## ordered In₀.₄Ga₀.₄Al₀.₂Sb (space group R3m), (112̄0) surface plane, slab thickness = 6.8 Å
DFT (PBE) results
ionization energy: 4.66 eV

## InKS₂ (space group R3̄m), (112̄0) surface plane, slab thickness = 3.9 Å
DFT (LDA) results
ionization energy: 5.40 eV

## chalcopyrite GaCuTe₂, (110) surface plane, slab thickness = 8.5 Å
WC results
ionization energy: 4.66 eV

## Hf4Zr2Se11S, sheet
DFT (PBE) results
ionization energy: 5.54 eV

## ordered PbS₀.₅Se₀.₅ (space group P4/nmm), (100) surface plane, slab thickness = 4.2 Å
HSE06@PBE results
ionization energy: 5.22 eV

## BAl₂P₂As (space group Imm2), (100) surface plane, slab thickness = 7.3 Å
PBE0@PBE results
ionization energy: 6.38 eV

## Al₂InPAs₂ (space group I4̄m2), (100) surface plane, slab thickness = 10.1 Å
DFT (LDA) results
ionization energy: 5.32 eV

## SnPbBr₄ (space group C2/m), sheet, 1 layer thick
PBE0@PBE results
ionization energy: 7.41 eV

## Al₂S₃ (space group R3̄c), (101̄0) surface plane, slab thickness = 5.2 Å
PW91 results
ionization energy: 6.70 eV

## carobbiite (KF), (001) surface plane, slab thickness = 5.4 Å
PBE+D3 results
ionization energy: 5.80 eV
observed: KF (Fm-3m): ionisation energy = 10.44 eV (photoelectric threshold)

## MoSSe (space group P-3m1), sheet, 4 layers
PBE+D3(BJ) results
ionization energy: 4.57 eV

## ordered Hf₀.₈Zr₀.₂S₂ (space group C2/m), sheet, thickness of 2 layers
r²SCAN+rVV10 results
ionization energy: 6.67 eV

## ordered Cd₀.₄Zn₀.₆S₀.₈Se₀.₂ (space group R3m), (112̄0) surface plane, slab thickness = 5.9 Å
DFT (PBEsol) results
ionization energy: 5.87 eV

## Sc2CSe (space group R-3m), (11-20) surface, 3.5 Å film
revPBE results
ionization energy: 3.98 eV

## BiInBr6, sheet, under +2.4% of biaxial strain in its plane
DFT (PBEsol) results
ionization energy: 7.18 eV

## geikielite (MgTiO3) (space group R-3), (0001) surface, 9.2 Å film
PBE+U results
ionization energy: 5.75 eV

## zinc-blende GaSb (space group F-43m), (110) surface, 10.8 Å film
DFT (PBEsol) results
ionization energy: 4.50 eV
observed: ionisation energy = 4.91 eV ((110) face)

## Mg2SSe (space group P4/mmm), (110) surface, 8.0 Å film
DFT (LDA) results
ionization energy: 5.58 eV

## BCT-ZnO, (100) surface plane, slab thickness = 11.0 Å
DFT (PBEsol) results
ionization energy: 5.72 eV
observed: ZnO (P63mc): ionisation energy = 7.92 eV

## AgLiCl₂ (space group R3m), (112̄0) surface plane, slab thickness = 4.0 Å
DFT (LDA) results
ionization energy: 6.62 eV

## delta-GaSe (space group P6₃mc), sheet, thickness of 2 layers
rev-vdW-DF2 results
ionization energy: 5.67 eV
observed: GaSe (P-6m2): ionisation energy = 5.4 eV (ultraviolet photoemission in ultrahigh vacuum)

## BiSb₃Se₂Te₄, sheet
PBE+D3(BJ) results
ionization energy: 5.09 eV

## ferroelectric NbLiO₃, (112̄0) surface plane, slab thickness = 7.7 Å
DFT (PBEsol) results
ionization energy: 7.20 eV

## InAs, (110) film, about 11 Å thick, with Sb for the outermost As
DFT (PBE) results
ionization energy: 4.47 eV

## hexagonal ZnTe (space group P6₃mc), (101̄0) surface plane, slab thickness = 3.8 Å
PBE0@PBE results
ionization energy: 6.36 eV
observed: ZnTe (F-43m): ionisation energy = 5.79 eV

## gray tin (Sn), (001) surface plane, d_slab = 4.9 Å, hydrogen termination
PBEsol+D3 results
ionization energy: 5.42 eV

## MgSb2O6 (space group P42/mnm), (100) surface, 7.1 Å film
MS2 results
ionization energy: 8.39 eV

## wurtzite InSb (space group P63mc), (11-20) surface, 11.7 Å film
hybrid DFT (HSE06) results
ionization energy: 5.05 eV
observed: InSb (F-43m): ionisation energy = 4.8 eV (photoemission threshold)

## Hg5Se2Te3 (space group Imm2), (100) surface, 9.2 Å film
DFT (PBE) results
ionization energy: 5.14 eV

## CdCl₂ (space group R3̄m), sheet, thickness of 3 layers
PBE+D3(BJ) results
ionization energy: 7.96 eV

## Ga₂NP (space group Pmn2₁), (100) surface plane, slab thickness = 7.0 Å
hybrid DFT (HSE06) results
ionization energy: 6.16 eV

## WSeTe, sheet
hybrid DFT (HSE06) results
remark: doubtful
ionization energy: 5.65 eV